Simulation summary

| Compound | Space group | System | Functional | Remark | Result | experiment |
|---|---|---|---|---|---|---|
| tetragonal WSi2 | I4/mmm | (101) surface, 5.9 Å film | DFT (PBE) | - | work function φ 5.12 eV | WSi2 (I4/mmm): work function = 4.62 eV |
| RuNi | P4/mmm | (110) surface, 7.3 Å film | DFT-LDA | - | electronic density of states near the Fermi level (within about 0.2 eV) 1.718 states/eV per atom | - |
| GeSi4 | No. 8 | - | DFT (PBE) | doubtful: the k-points may have missed a band edge, or a crossing of bands | calculated widest DOS gap near the Fermi level EF 0.682 eV; calculated HOMO-LUMO gap 0.682 eV | Si0.8Ge0.2 (alloy, amorphous): optical gap = 1.62 eV (film, hydrogenated (a-Si1-xGex:H), glow discharge) |
| rutile-type NiF2 | - | oxygen-on-fluorine substitution (O_{F}), biaxial ε∥ = -0.8% on (001), doping level 1/16 | r2SCAN+rVV10 | - | total spin moment per cell 1 μB; highest spin magnetic moment among all atomic sites 1.774 μB | - |
| Ga2PAs(11-20) surface | No. 156 | film thickness 9.8 Å | HSE06@PBE | - | calculated minimum direct energy gap 2.215 eV | GaP0.5As0.5 (alloy, F-43m): smallest direct gap = 2.04 eV (polycrystal, 1e+17 carriers per cm³, 300 K, electroreflectance) |
| Ga(001) surface | No. 64 | film thickness 11.6 Å | DFT (PBEsol) | - | calculated VBM–CBM gap 0.00 eV | bulk Ga (Cmce): band gap = 0 eV (a metal, no gap) |
| HfZrS4 | No. 12 | two-dimensional (2D) nanosheet, 1 ML | HSE06@PBE | - | calculated minimum direct energy gap 2.095 eV | - |
| SnGeO4(010) surface | No. 65 | film thickness 13.1 Å | HSE06@PBE | - | calculated VBM–CBM gap 2.52 eV | - |
| AlIn2GaP4 | No. 6 | - | PET-MAD-S 1.6 (machine-learned potential) | - | bulk modulus K 72 GPa | - |
| CaMoO4 | - | slab cut parallel to the (001) plane, ca. 8 Å thick | DFT (PBE) | - | calculated VBM–CBM gap 3.29 eV | - |
| K2WBr6 | Fm-3m | - | DFT (PBE) | - | mean atomic volume 32.7 Å³/atom | - |
| CeFeSi | P4/nmm | (100) surface, 10.0 Å film | CHGNet 0.3.0 (machine-learned potential) | - | surface energy γ 0.86 J m⁻² | - |
| GaBSb2(11-20) surface | No. 156 | film thickness 4.0 Å | PBE+D3 | doubtful: it includes the strain energy of another functional's geometry | surface energy γ 0.52 J m⁻² | - |
| TaMoCN(11-20) surface | No. 187 | film thickness 7.2 Å | DFT (PBE) | - | electronic density of states near the Fermi level (within about 0.2 eV) 0.357 states/eV per atom | - |
| YRe2SiC | No. 63 | - | rev-vdW-DF2 | - | formation energy -0.46 eV per atom | - |
| LaGa2 | No. 74 | - | DFT (PBEsol) | - | mean atomic volume 22.2 Å³/atom | LaGa2 (P6/mmm): volume = 23.71 Å³/atom (diffraction) |